W2MoO9 (space group Cmmm) by MS2 (remark: doubtful) -> electron effective mass 0.24 m_e
orthorhombic ordered TiGa0.5Al0.5 (space group Cmmm, #65), (100)-plane biaxial strain: -1.5% by DFT-PBE -> density of states within about 0.2 eV of the Fermi level 0.827 states/eV per atom, mean Fermi velocity 3.266 10⁵ m/s, energy relative to the unstrained cell 5.260 meV/atom, mean in-plane stress, positive in tension -3.343 GPa
triclinic ordered Hf0.75Zr0.25O2 (space group P-1, #2) by DFT-r2SCAN -> density 9.370 g/cm³, mean distance to the nearest neighbour 2.059 Å, lattice constant a 6.322 Å, lattice constant b 6.323 Å, lattice constant c 7.166 Å
orthorhombic ordered Sn0.5Ge0.5O2 (space group Pnc2, #30), +3% biaxial (001) strain at constant perpendicular cell length by rigid-ion Morse (force field) -> energy relative to the unstrained cell 31.78 meV/atom, mean in-plane stress, positive in tension 14.91 GPa
GaBNSb (space group P3m1), +1.8% shear strain between [11-20] and [1-100] by DFT-PBEsol -> density of states within about 0.2 eV of the Fermi level 0.141 states/eV per atom, energy relative to the unstrained cell 1.210 meV/atom, shear stress 1.343 GPa
hexagonal tantalum selenide TaSe2 (space group P63/mmc, #194), at p = 2 GPa by DFT (LDA) -> volume 20.1 Å³/atom [lab value: TaSe2 (P63/mmc) at ambient pressure: volume = 21.58 Å³/atom (diffraction)]
hexagonal LuH3O3 (space group P63, #173), (11-20)-plane biaxial strain: +3% by PET-MAD-S 1.6 (machine-learned potential) -> volume 8.4 Å³/atom
In2SeS (space group P-6m2) by DFT (LDA) (remark: doubtful: it includes the strain energy of another functional's geometry) -> formation energy -0.52 eV/atom
monoclinic Fe-Co-Ni compound Fe7Co4Ni3 (space group Pm, #6) by DFT-PBEsol -> lattice constant a 5.597 Å, lattice constant b 3.445 Å, lattice constant c 7.927 Å, density 8.811 g/cm³, mean distance to the nearest neighbour 2.462 Å, β of the conventional cell 98.12 °
tetragonal Fe-Ni compound FeNi2 (space group I4/mmm, #139), fixed PtNi2 cell by DFT-PBEsol -> mean distance to the nearest neighbour 2.537 Å, mean distance from the Fe site to its 12 nearest neighbours 2.574 Å
alpha-cristobalite-like CO2 (space group P41212, #92) by SCAN -> electron effective mass 0.90 m_e
monoclinic ordered Sc0.25Ga0.25Al0.5N (space group Pm, #6) by DFT-PBE -> shortest distance from Ga to its first shell of neighbours 1.929 Å, longest distance from Ga to its first shell of neighbours 1.998 Å
tetragonal Li5TiNAs2 (space group P4/mmm, #123) by DFT (LDA) -> volume 13.0 Å³/atom
hexagonal Mg-La compound Mg17La2 (space group P63/mmc, #194), (11-20)-plane biaxial strain: -3% by PET-MAD-S 1.6 (machine-learned potential) -> volume 23.5 Å³/atom [lab value: unstrained Mg17La2 (P63/mmc): volume = 25.05 Å³/atom (diffraction)]
La2Co2AlAs (space group P4mm), +1% biaxial strain in the (001) plane by DFT-PBE -> magnetic moment 0.16 μB/atom
rhombohedral nickel oxide NiO (space group R-3m, #166) by rigid-ion Morse (force field) -> volume 9.2 Å³/atom [lab value: NiO (Fm-3m): volume = 9.11 Å³/atom (diffraction)]